Q: What does PET-MAD-S 1.6 (machine-learned potential) give for In substituting for Ga (site 2 of 2) in Ga3AlAs4 in Pmm2 (1 in 12)?
A: The substitution energy E_sub is 0.25 eV.

Q: What does HSE06@PBE give for the (110) β-yttrium disilicate surface in C2/m (d_slab = 16.3 Å)?
A: The ionization potential (IP) is 7.64 eV.

Q: What does MACE-MPA-0 (machine-learned potential) give for TiSnSiO6 in P1?
A: The bulk modulus is 23 GPa.

Task: estimate the PBEsol result for the v(W)× defect in tungsten mononitride in P63/mmc (periodic cell with 36 atoms).
Answer: electronic DOS in a window of about ±0.4 eV centered on the Fermi energy 0.413 states/eV per atom

Task: estimate the PBE result for Ni2PtRuZr2Si4 in C222.
Answer: mean nearest-neighbour (NN) distance of platinum for a coordination number of 4 2.384 Å

Task: estimate the SCAN result for Sc2Ge2Se2S3 in P3m1.
Answer: m_e* 0.37 m0

Task: estimate the HSE06@PBE result for the (110) surface of rock-salt BaTe in Fm-3m (17.5 Å film).
Answer: EA 2.40 eV
In the lab, BaTe (cubic, Fm-3m) shows an electron affinity of 1.43 eV (298 K).

Task: estimate the PET-OMat-S (machine-learned potential) result for the (010) iron diantimonide surface in Pnnm (d_slab = 6.5 Å).
Answer: surface formation energy 0.88 J/m²

Task: estimate the vdW-DF-C09 result for the (110) InRbS2 surface in I-42d (d_slab = 5.2 Å).
Answer: EA 1.85 eV

Task: estimate the PET-OMat-S (machine-learned potential) result for the Al(Zn) defect (site 1 of 3) in Zn3Cd3S5Te in P3m1 (1 out of 9).
Answer: substitution energy E_sub 0.09 eV

Q: What does r²SCAN give for Pt7NiGeSi7 in Pm?
A: The electronic DOS in a window of about ±0.4 eV centered on the Fermi energy is 0.242 states/eV per atom and the Ni8GeSi7–Pt8GeSi7 mixing energy (Pm endmembers as reference) is 1.900 meV atom⁻¹.

Task: estimate the HSE06@PBE result for Ge4Si in C2/m.
Answer: computed band gap E_g 0.78 eV
Experiment gives Ge0.8Si0.2 (diamond, random alloy, Fd-3m) a band gap of 0.85 eV (300 K).

Task: estimate the PBE result for fluorite-type cobalt disilicide.
Answer: unit-cell edge length a 5.358 Å, density 4.970 g/cm3, avg. NN distance r_NN 2.320 Å and shortest interatomic distance d_min 2.320 Å
As measured, it has a = 5.36 Å (fluorite, 298 K) and a density of 4.94 g/cm³ (cubic, theoretical density).

Q: What does HSE06@PBE give for a two-dimensional (2D) nanosheet of Al2SeS (remark: doubtful)?
A: The EA is 3.73 eV.

Q: What does MACE-MPA-0 (machine-learned potential) give for Al3InO6 in R3?
A: The atomic volume is 9.7 Å³ per atom.

Q: What does PBE give for LuNbO4 in P2/c?
A: The directional harmonic mean hole mass ⟨1/m_h*⟩⁻¹ is 1.691 m0.

Q: What does PBEsol give for the (100) HZO surface in Pmmn (d_slab = 7.1 Å)?
A: The surface formation energy is 1.14 J/m².

Q: What does PBE give for the (100) surface of TaNbN2 in Imm2 (4.4 Å film)?
A: The electronic DOS in a window of about ±0.2 eV centered on the Fermi energy is 0.881 states/eV per atom.

Task: estimate the LDA result for a two-dimensional (2D) nanosheet of Ga6Te3Se2S (remark: doubtful).
Answer: ionization potential (IP) 5.40 eV

Q: What does PBE give for AlSi5Ge6 in Cm (far pair)?
A: The shortest Al–Al distance is 4.642 Å.

Task: estimate the rVV10 result for the v(Sn)× defect in cadmium metastannate in R32 (periodic cell with 30 atoms).
Answer: M_tot per cell 4 μ_B and maximum local spin moment 0.443 μ_B

Task: estimate the PBEsol result for InGa2P3 in Imm2.
Answer: ΔH_f -0.32 eV atom⁻¹

Q: What does PET-OMAD-S (machine-learned potential) give for the (010) surface of Ba2LaNbO6 in C2/m (12.1 Å film)?
A: The surface formation energy is 0.86 J/m².

Q: What does r²SCAN give for TiWC2 in P-6m2?
A: The unit-cell edge length a is 3.594 Å and the lattice parameter c is 4.260 Å.

Q: What does SevenNet-0 (machine-learned potential) give for PtNiCuAl2 in P3m1?
A: The ΔH_f is -0.58 eV atom⁻¹.

Task: estimate the LDA result for the (110) KCsSiF6 surface in F-43m (d_slab = 9.1 Å).
Answer: ionization potential (IP) 8.13 eV

Task: estimate the MACE-MPA-0 (machine-learned potential) result for the v(Al)× defect (site 2 of 8) in Al8P7As in R3m (48-site supercell, all Δμ = 0 relative to the elemental phases).
Answer: formation energy E_f 4.05 eV

Task: estimate the PBE result for the (0001) Pt3Mg2O8 surface in R-3m (d_slab = 14.5 Å).
Answer: EA 5.28 eV

Q: What does PBE give for the (100) PdNa2As2 surface in Cmcm (d_slab = 6.0 Å)?
A: The avg. NN distance r_NN is 2.660 Å, the vertical distance between the film's topmost and bottommost nuclei is 3.401 Å and the shortest interatomic distance d_min is 2.443 Å.

Q: What does PBEsol give for the (101) surface of Ir2Cu in I4/mcm (8.8 Å film)?
A: The electron work function is 5.17 eV.

Task: estimate the r²SCAN result for the P(N) defect (site 2 of 2) in NbTa5N3 in Cm (1 out of 9).
Answer: substitution energy E_sub 3.67 eV

Q: What does PET-OMat-S (machine-learned potential) give for Hg5CdS6 in P31m?
A: The atomic volume is 26.9 Å³ per atom.